Within r²SCAN, tetragonal ZnMn2Ni (P4/mmm) is found to have a net magnetic moment μ of 2.1 Bohr magnetons per atom.
In experiments on unstrained NbCo3 (C15, Fd-3m), the saturation moment per atom is 0.128 μB. NbCo3 (Pm-3m) (on the lattice of NbRu3) was studied in RPBE, where its net magnetic moment μ equals 0.5 Bohr magnetons per atom.
Within GGA-PBEsol, MnNi4Co5 (P3m1) (-1.5% uniaxial strain along [1-100]) is found to have a net magnetic moment μ of 0.9 Bohr magnetons per atom.
Within PBE+U, NaAsVO4 (R-3) is found to have a net magnetic moment μ of 0.0 Bohr magnetons per atom.
Mn6RuPtN2 (P4/mmm) (+1.5% biaxial strain in the (001) plane) was studied in GGA-PBEsol (remark: doubtful), where its net magnetic moment μ equals 1.1 Bohr magnetons per atom.
MnP-type iron arsenide (biaxial ε∥ = -1.2%, (010) plane) was studied in WC, where its net magnetic moment μ equals 0.0 Bohr magnetons per atom.
Within GGA-PBE, hexagonal V3Ga (vanadium-gallium) (P63/mmc) is found to have a net magnetic moment μ of 0.3 Bohr magnetons per atom.
In experiments on FeNi3 (Cu3Au type, Pm-3m) at ambient pressure, the saturation moment per atom is 1.2 μB (0 K, ordered state). awaruite (FeNi3) (pressurized to 5 GPa) was studied in WC, where its net magnetic moment μ equals 1.2 Bohr magnetons per atom.
TiIn3O6 (R3) was studied in r2SCAN+rVV10, where its net magnetic moment μ equals 0.1 Bohr magnetons per atom.
Experimentally, unstrained Fe0.75Pt0.25 (alloy, Fm-3m) has a saturation moment per atom of 2.27 μB (experiment). Within GGA-PBE, L12-ordered PtFe3 ([001] axis strained uniaxially by +1%) is found to have a net magnetic moment μ of 2.0 Bohr magnetons per atom.
BaCrO3 (P-3m1) was studied in r²SCAN, where its net magnetic moment μ equals 0.2 Bohr magnetons per atom.
Experimentally, MnLaSi2 (Cmcm) has a net moment of 0.45 μB/atom (extrapolated to infinite field, at 4.2 K, by magnetic measurements, on a polycrystal). Within GGA-PBEsol, orthorhombic MnLaSi2 (Cmcm) (biaxial ε∥ = -1%, (010) plane) is found to have a net magnetic moment μ of 0.5 Bohr magnetons per atom.
Within WC, orthorhombic In8CdFe (C222) (applied [010]–[100] shear of +1.8%) is found to have a net magnetic moment μ of 0.2 Bohr magnetons per atom.
FePtNi (P3m1) (-0.5% biaxial strain in the (0001) plane) was studied in GGA-PBEsol, where its net magnetic moment μ equals 1.3 Bohr magnetons per atom.
Within GGA-PBE, tetragonal RuHfSr3O7 (I4mm) (biaxial ε∥ = +1.6%, (001) plane) (remark: doubtful) is found to have a net magnetic moment μ of 0.2 Bohr magnetons per atom.
trigonal Re3NbS6Se2 (P3m1) was studied in DFT-LDA (remark: doubtful), where its net magnetic moment μ equals 0.0 Bohr magnetons per atom.